SmTl2Cl5 [Pnma]
functional: HSE06
remark: 4f levels left out
calculated smallest direct gap: 4.41 eV
calculated SOC-corrected band gap: 4.12 eV

Mg2Ga2O5 [C2/m]
functional: HSE06
calculated smallest direct gap: 4.02 eV
calculated SOC-corrected band gap: 4.02 eV

Mg2Ga2(CN2)5 [C2/m]
functional: r2SCANh
calculated smallest direct gap: 3.28 eV
calculated SOC-corrected band gap: 2.89 eV
ρ: 3.07 g cm⁻³
decomposition energy (negative if stable): 143 meV/atom

BeGeN2 [P-4m2]
functional: r2SCAN+rVV10
calculated smallest direct gap: 3.66 eV
lab value: BeGeN2 (Pmc21): band gap = 4.9 eV (powder, diffuse reflectance)

Eu2BN2Br [R-3m]
functional: HSE06
calculated smallest direct gap: 1.79 eV

rutile HfO2
functional: HSE06
calculated smallest direct gap: 5.63 eV
calculated SOC-corrected band gap: 5.63 eV
lab value: HfO2 (monoclinic, P21/c): smallest direct gap = 5.61 eV (powder, 300 K, diffuse reflectance); HfO2 (phase not stated): band gap = 5.8 eV (approximate)

TlKSe [Pmn21]
functional: r2SCAN+rVV10
calculated smallest direct gap: 1.73 eV

InAuZn2Te4 [I-42m]
functional: HSE06
calculated smallest direct gap: 1.07 eV

MgP2N4 [I-42d]
functional: HSE06
calculated smallest direct gap: 4.56 eV

NaAsSeS [Cc]
functional: HSE06
calculated smallest direct gap: 1.56 eV

AgHg3Ti3NbO12 [R-3]
functional: HSE06
calculated smallest direct gap: 3.35 eV

Sn2Zn2AsP3 [C2]
functional: HSE06
calculated smallest direct gap: 1.40 eV
ρ: 4.75 g cm⁻³
decomposition energy (negative if stable): 3 meV/atom

Cs3TlCu4Ge4Se12 [P4cc]
functional: HSE06
calculated smallest direct gap: 2.26 eV
ρ: 4.59 g cm⁻³
decomposition energy (negative if stable): 31 meV/atom

GeSi2P4 [I-42m]
functional: r2SCAN
calculated smallest direct gap: 0.75 eV

VRhCa2O6 [P21/c]
functional: r2SCANh
calculated smallest direct gap: 1.44 eV
ρ: 5.08 g cm⁻³
decomposition energy (negative if stable): 77 meV/atom

BiAsTeSeS [R3m]
functional: HSE06
calculated smallest direct gap: 0.57 eV

Al2GeO5 [Imm2]
functional: r2SCAN
calculated smallest direct gap: 4.09 eV

SnIn4Na16Te12 [I23]
functional: HSE06
calculated smallest direct gap: 1.87 eV
ρ: 4.01 g cm⁻³
decomposition energy (negative if stable): 44 meV/atom

orthorhombic CdP2
functional: r2SCANh
calculated smallest direct gap: 2.42 eV
ρ: 4.14 g cm⁻³
decomposition energy (negative if stable): -47 meV/atom
lab value: density = 4.19 g/cm³ (α, single crystal, directly measured density); CdP2 (P43212): band gap = 2.02 eV (single crystal, 293 K)

ZnHgTe2 [I-42d]
functional: HSE06
calculated smallest direct gap: 0.97 eV

V6Cd3HgAg2Sr4O24 [C2/c]
functional: HSE06
calculated smallest direct gap: 3.69 eV

Pb3MgSe2S2 [I4/mmm]
functional: r2SCAN
calculated smallest direct gap: 0.69 eV

Hg3Cs2Se4 [Ibam]
functional: HSE06
calculated smallest direct gap: 2.27 eV
lab value: optical gap = 2.1 eV (at an unstated temperature)

AuCa2O3 [C2/m]
functional: HSE06
calculated smallest direct gap: 2.36 eV
calculated SOC-corrected band gap: 2.20 eV